Simulation summary

1. Pd5Pt2Fe2Mn (P4mm), on the lattice of MnFe2Pt2Ni5: r2SCAN+rVV10 net spin moment 1.2 Bohr magnetons per atom
2. Sn3CuO4 (P4mm), +2% biaxial strain in the (001) plane, other dimensions held: r2SCAN+rVV10 calculated band gap Eg 0.0 eV
3. Ta2SrBa3O9 (P-3m1): DFT (PBEsol) Hill-averaged shear modulus GH 50.92 GPa, aggregate Young's modulus Y (VRH) 130.7 GPa, elastic tensor component C11 209.2 GPa, elastic tensor component C12 75.60 GPa, elastic tensor component C13 73.04 GPa
4. InSc2S (R-3m), +1.5% uniaxial strain along [1-100]: WC near-Fermi-level density of states (DOS, window half-width ≈ 0.2 eV) 0.522 states/eV per atom, mean magnitude of the group velocity on the Fermi surface 3.793 10⁵ m/s
5. RuCuCe2Si2 (P-4m2): MACE-MPA-0 (machine-learned potential) lowest q = 0 optical phonon frequency ν_opt (minus sign if imaginary) 65.16 cm^-1
6. Eu2O2Se (P-3m1): HSE06 hybrid DFT largest single-site spin moment (m_max) 5.914 Bohr magnetons
7. TaCu3S3Te (R3m), -2% uniaxial strain along [1-100]: DFT (PBEsol) me* 1.12 m_e
8. Pd4SrO8 (R-3m), -1.5% biaxial strain in the (0001) plane: BEEF-vdW E_strain 4.091 meV/atom, average in-plane stress (tensile positive) -2.841 GPa
9. Hg4GeSTe4 (I4mm): DFT (PBEsol) mean atomic volume 27 Å³ per atom
10. In3AlScYTe6 (C2), C2 order with 47% unlike pairs: PET-OMat-S (machine-learned potential) formation enthalpy -0.7 eV atom⁻¹
11. Cs6OSe2 (P-3m1), at 1.5 GPa: DFT (PBEsol) calculated minimum direct energy gap 2.252 eV
12. Ca2Ir2Al7Cd (P2/m): DFT (PBEsol) formation enthalpy -0.5 eV atom⁻¹
13. CoGdGe3 (I4mm), on the lattice of LaCoGe3: optB86b-vdW+U+SOC calculated band gap Eg 0.0 eV
14. ZnCN2 (zinc cyanamide) (R-3m): RPA@r2SCAN formation enthalpy 0.0 eV atom⁻¹
15. MnC18N5H16O4 (P-1), +3% uniaxial strain along [001]: rVV10 (remark: doubtful) hole conductivity effective mass (directional harmonic mean) 1.358 m_e
16. gamma-Ni3Mo, +2.4% biaxial strain in the (001) plane: MS0 near-Fermi-level density of states (DOS, window half-width ≈ 0.2 eV) 0.768 states/eV per atom
17. Zn3HgSe2Te2 (Amm2), on the lattice of Cd3HgSe2Te2: GAM E_onset (α = 10 μm⁻¹) 1.680 eV, optical reflectivity at a wavelength of 589 nm 34.64 %, refractive index at 589 nm 3.421, extinction coefficient at 589 nm 1.179, refractive index at 193 nm 1.491, extinction coefficient at 193 nm 2.104
18. TiSi2O6 (C2), +5.4% shear strain between [001] and [010]: GW (G₀W₀@PBEsol) calculated band gap Eg 7.3 eV
19. Ni5In2Bi (I4/mmm): TASK near-Fermi-level density of states (DOS, window half-width ≈ 0.2 eV) 0.631 states/eV per atom
20. VAlO3 (C2/m), spins up-up-down: DFT (PBEsol) near-Fermi-level density of states (DOS, window half-width ≈ 0.4 eV) 0.511 states/eV per atom, spin polarization around the Fermi energy 26.32 %, largest single-site spin moment (m_max) 1.647 Bohr magnetons, energy with respect to the calculation started from parallel spins 70.75 meV per V atom
21. AuBa2N (Cmcm), -2% biaxial strain in the (001) plane: r2SCAN meta-GGA lattice parameter a 3.796 angstrom, cell length b 19.59 angstrom, c 5.765 angstrom, crystal density 7.524 g/cc, average nearest-neighbor distance 2.823 angstrom, d_min(N–first shell) 2.659 angstrom
22. Mn6CAs2 (P-31m), at 10 GPa: HSE06 hybrid DFT net spin moment 2.5 Bohr magnetons per atom
23. PbSnO3 (P4mm): DFT (PBEsol) calculated minimum direct energy gap 2.077 eV; vs experiment: PbSnO3 (Fd-3m): band gap 2.8 eV (powder, UV-vis diffuse reflectance)
24. ordered Mo3As0.75P0.25 (Fm-3): PET-MAD-S 1.6 (machine-learned potential) formation enthalpy -0.1 eV atom⁻¹